Simulation summary

Formula & Space group & Case & lab value & Functional & Result \\
\hline
S1 Se1 W1 & P-6m2 & shear strain of +1.2% between the [1-100] and [0001] directions & S1 Se1 W1 (alloy, P63/mmc): optical gap = 1.77 eV (1 layer, micro-photoluminescence peak) & DFT (LDA) & computed smallest direct gap 0.966 eV \\
C2 O6 Sr1 Zn1 & R-3 & (10-10) in-plane biaxial strain of +1.5%, no out-of-plane cell relaxation & - & DD-PBE0 & computed smallest direct gap 8.671 eV \\
Cs2Zn2SnTe4 & C2/m & - & - & DFT-HSE06 & computed smallest direct gap 1.481 eV; hole conductivity effective mass (directional harmonic mean) 0.738 m_e; Voigt–Reuss–Hill shear modulus 12.63 GPa; VRH Young's modulus 31.55 GPa; Voigt-Reuss-Hill Poisson ratio ν_VRH 0.249; longitudinal wave velocity of the polycrystalline aggregate 2.705 km s⁻¹ \\
Mg2 O4 Si1 & P-3m1 & uniaxially strained by +2.4% along [11-20] & unstrained Mg2 O4 Si1 (forsterite, Pnma): band gap = 8.7 eV (300 K, normal-incidence specular reflectance) & DFT-HSE06 & computed smallest direct gap 6.593 eV \\
smithsonite (ZnCO3) & R-3c & -1% biaxial strain in the (11-20) plane & - & DFT-HSE06 & computed smallest direct gap 6.835 eV \\
Hg3 Mg1 S1 Se2 Te1 & Cm & (100)-plane biaxial strain: -2.4% & - & DFT-HSE06 & computed smallest direct gap 0.871 eV; strain energy per atom 9.318 meV per atom; average in-plane normal stress (+ tensile, − compressive) -2.100 GPa \\
Ba4Au2AsP & P2/m & - & - & HISS & computed smallest direct gap 1.219 eV \\
CuGaI4 & I-4 & at 0.5 GPa & - & r2SCAN-L & computed smallest direct gap 1.890 eV \\
In4 S1 Se2 Te1 & Cm & (100) in-plane biaxial strain of -4.5%, no out-of-plane cell relaxation & - & r2SCAN+rVV10 & computed smallest direct gap 1.309 eV \\
YRbO2 & R-3m & - & - & DD-RSH-CAM & computed smallest direct gap 3.632 eV; 50th-percentile optical transition energy 11.89 eV \\
As1 F6 Tl1 & R-3 & (11-20)-plane biaxial strain: +3% & - & GW (G0W0@PBEsol) & computed smallest direct gap 8.980 eV \\
Rb2K3AgO2Te & Pmm2 & +2% biaxial strain in the (100) plane & - & DD-RSH-CAM & computed smallest direct gap 3.688 eV \\
Mg2SeTe & R3m & -3.6% biaxial strain in the (0001) plane & - & optB86b-vdW & computed smallest direct gap 1.590 eV \\
Mg4Se3Te & Cm & +0.5% uniaxial strain along [010] & - & DFT-HSE06 & computed smallest direct gap 2.951 eV \\
In2 Se4 Zn1 & P-42m & (001)-plane biaxial strain: -1% & unstrained In2 Se4 Zn1 (phase not stated): smallest direct gap = 2.0 eV & r2SCAN+D4 & computed smallest direct gap 1.450 eV \\
Al1 Ga1 N2 & R3m & at a pressure of 4 GPa & - & GW (G0W0@r2SCAN) & computed smallest direct gap 4.540 eV \\
KLaGe2O6 & Imm2 & - & - & DFT-HSE06 & computed smallest direct gap 2.248 eV \\
CuAu-type CuGaS2 & - & - & CuGaS2 (I-42d): band gap = 2.4 eV & r2SCAN+D3(BJ) & computed smallest direct gap 0.866 eV \\
SiH3Cl & Cmc21 & at 4 GPa & - & PBE0 & computed smallest direct gap 7.277 eV \\
S2 Te1 Zn3 & I-4m2 & - & - & DFT-HSE06 & computed smallest direct gap 2.191 eV \\
C2 Si1 Ti1 & P3m1 & at a pressure of 6 GPa & - & N12 & computed smallest direct gap 0.875 eV \\
TePI & P3m1 & - & - & HSE06+D3(BJ) & computed smallest direct gap 1.282 eV \\
Mg2Cd2SeTe3 & Amm2 & - & - & DFT (LDA) & computed smallest direct gap 0.961 eV \\
Mg1 S2 Zn1 & R3m & (0001)-plane biaxial strain: -3% & - & TM & computed smallest direct gap 2.717 eV \\
Bi1 K1 O6 Sc2 & R3 & at a pressure of 8 GPa & - & DD-r2SCANH & computed smallest direct gap 3.700 eV \\
LaLiSTe & R-3m & +1.5% biaxial strain in the (10-10) plane & - & DFT-HSE06 & computed smallest direct gap 3.273 eV; strain energy per atom 2.550 meV per atom; average in-plane normal stress (+ tensile, − compressive) 0.969 GPa \\
Zr3N4 & R-3m & +0.8% biaxial strain in the (0001) plane & unstrained Zr3N4 (cubic (c-Zr3N4), I-43d): band gap = 1.6 eV & GW (G0W0@HSE06) & computed smallest direct gap 1.803 eV \\
Cl1 H1 S1 Zr1 & R3m & +2.4% strain along the [1-100] axis, no transverse cell relaxation & - & r2SCAN+D3(BJ) & computed smallest direct gap 2.434 eV \\
As1 Ca2 Na1 O1 & P4/mmm & - & - & DFT-HSE06 & computed smallest direct gap 1.715 eV \\
Al2 Ga1 In2 N5 & R3m & +2% strain along the [1-100] axis, no transverse cell relaxation & - & DD-r2SCANH & computed smallest direct gap 2.258 eV \\
Au1 In1 O4 Ra2 & P4/mmm & (110)-plane biaxial strain: -0.75% & - & DFT (LDA) & computed smallest direct gap 1.278 eV \\
Cd1 Se4 Zn3 & P-4m2 & (110)-plane biaxial strain: +1.5% & Cd1 Se4 Zn3 (alloy, F-43m): band gap = 2.46 eV (film, 15 K, photoluminescence) & DFT-PBEsol & computed smallest direct gap 0.830 eV \\